{"compound": "bismuthinite (Bi2S3)", "space_group": "Pnma", "method": "r2SCAN+D3", "isotropic shear modulus [GPa]": 18.8, "E (polycrystalline average) [GPa]": 47.8, "ν (polycrystalline)": 0.275, "stiffness matrix element C11 [GPa]": 42.3, "stiffness matrix element C12 [GPa]": 21.7, "stiffness matrix element C13 [GPa]": 18.1, "measured": "Young's modulus 41.5 GPa"}